Computed values

crystal  space group  case  measured  functional  remark  result
LiBiO2  P4mm  -  -  r²SCAN+D4  doubtful: the cell is unstable against strain in DFT  C11 120.6 GPa; C12 130.9 GPa; C13 14.36 GPa; C33 44.20 GPa; C44 9.14 GPa
IrIn6Si2O8  Fm-3m  -  -  PBE  -  volume 15.4 Å^3/atom
hcp Sc  P63/mmc  +0.75% biaxial strain in the (10-10) plane  unstrained Sc (P63/mmc): highest zone-centre phonon 230.5 cm⁻¹ (inelastic neutron scattering)  r2SCAN  without LO-TO splitting  maximum zone-center phonon frequency (no LO-TO splitting) 230 cm-1
HfCo5NiGe6  No. 35  under uniaxial strain of +0.75% in the [100] direction  -  SevenNet-l3i5 (machine-learned potential)  -  volume 13.3 Å^3/atom
Pb2Cd2SnTe5  No. 160  +0.75% equibiaxial strain in (0001)  -  r2SCAN  -  volume 31.8 Å^3/atom
ZnSnCTe  No. 24  -2% equibiaxial strain in (001)  -  PBE  -  longest Sn bond length in the first coordination shell 2.205 Å; lattice strain Δd/d_0 of the (001) planes 1.764 %
clinopyroxene MgGeO3  -  -  a = 9.604, b = 8.937, c = 5.16 Å (298 K, X-ray powder diffraction, on the paper's own axes); MgGeO3 (ilmenite, R-3): density 4.97 g/cm³  PBEsol  -  unit-cell parameter a 9.604 Å; unit-cell parameter b 8.935 Å; cell length c 5.172 Å; density 4.415 g/cm3; conventional-cell β 100.7 deg; longest Ge bond length in the first coordination shell 1.818 Å
Li2TaNbO6  R3  +2.4% biaxial strain in the (0001) plane, other dimensions held  -  LDA  -  calculated smallest direct gap 3.450 eV
MoS2  -  sheet  -  revPBE+SOC  -  ionization potential 5.80 eV
TaNbP2  Cm  -  -  MACE-MPA-0 (machine-learned potential)  -  lowest zone-center optical phonon frequency (negative if imaginary) 87.32 cm-1
CsAuO  Cmcm  -  CsAuO (I4/mmm): volume 26.54 Å³/atom (diffraction)  RPBE+D3  -  volume 34.5 Å^3/atom
IrCu2Al3  Cmmm  -  -  PBEsol  -  volume 13.1 Å^3/atom
Cs2TeBrF6  No. 225  -  -  optB88-vdW  -  near-Fermi-level density of states (DOS, window half-width ≈ 0.2 eV) 0.433 states/eV per atom
Ga3P2Sb  P3m1  -  -  r²SCAN+rVV10  doubtful: it includes the strain energy of another functional's geometry  formation energy -0.31 eV/atom
BaSrTiSnO6  No. 47  -  -  r2SCAN  without LO-TO splitting  maximum zone-center phonon frequency (no LO-TO splitting) 768 cm-1
ordered CdSe0.5Te0.5  No. 160  +3% equibiaxial strain in (0001)  -  PET-OMat-S+D3(BJ) (machine-learned potential)  -  strain energy 12.51 meV atom⁻¹; average of the two in-plane principal stresses (tension taken as positive) 2.050 GPa
wurtzite AlSb  No. 186  -  AlSb (zincblende, F-43m): hole mass 0.4 m_e (300 K)  GLLB-SC  -  reciprocal of the direction-averaged inverse hole effective mass 0.254 m₀
beta-SiC  -  +1.5% equibiaxial strain in (110)  unstrained SiC (F-43m): volume 10.35 Å³/atom (diffraction)  PET-OMAD-S (machine-learned potential)  -  volume 10.6 Å^3/atom
BaSi  No. 63  fixed BaGe cell  -  PBEsol  -  mean NN distance 2.978 Å; average distance from the Si site to its 2 nearest neighbors 2.530 Å
NiAg2Al5  No. 25  -  -  PBEsol  -  formation energy -0.11 eV/atom
HfGeO4  No. 119  -  HfGeO4 (I41/a): bulk modulus 242 GPa  PET-OMat-S (machine-learned potential)  -  bulk modulus B 174 GPa
Sb2FeAlO6  No. 12  -  -  PBEsol  -  density 6.372 g/cm3; mean NN distance 1.923 Å; unit-cell parameter a 5.596 Å; unit-cell parameter b 5.256 Å; cell length c 7.483 Å; conventional-cell β 90.12 deg
Sc3BTl  No. 221  -  -  PET-OMAD-S (machine-learned potential)  -  bulk modulus B 74 GPa
AlTiTaO6  No. 102  -  -  PBE  -  calculated energy gap 1.97 eV
ordered WGe0.5Si1.5  No. 8  under uniaxial strain of +2% in the [001] direction  -  r²SCAN+rVV10  -  near-Fermi-level density of states (DOS, window half-width ≈ 0.2 eV) 0.092 states/eV per atom
TiS2  -  two-dimensional crystal  -  RPBE  -  conduction band minimum below the vacuum level 5.64 eV
CrTiHfN3  No. 107  -  -  WC  -  net magnetization 0.34 μB/atom
InGa2AlSe6  No. 146  -  -  optB88-vdW  -  calculated energy gap 0.00 eV
ordered GeS0.25Se0.75  No. 6  +0.5% equibiaxial strain in (001)  GeS0.25Se0.75 (alloy, Pnma): band gap 1.27 eV (nanostructure, diffuse reflectance)  GW (G0W0 from PBE)  -  calculated energy gap 1.16 eV
PbBi2TiO6  R32  at 6 GPa  -  HSE06  -  calculated energy gap 1.66 eV
Rb2SnO2  No. 19  -1.5% equibiaxial strain in (001)  unstrained Rb2SnO2 (P212121): volume 24.10 Å³/atom (diffraction)  PET-OMat-S+D3(BJ) (machine-learned potential)  -  volume 23.5 Å^3/atom
LaCrGe3  No. 194  -  ordered moment 1.25 μB (hexagonal BaNiO3-type, for Cr)  PBEsol  -  near-Fermi-level density of states (DOS, window half-width ≈ 0.2 eV) 0.346 states/eV per atom; spin polarisation of the electronic states near the Fermi level -57.32 %; largest local spin magnetic moment μ_spin 1.326 μB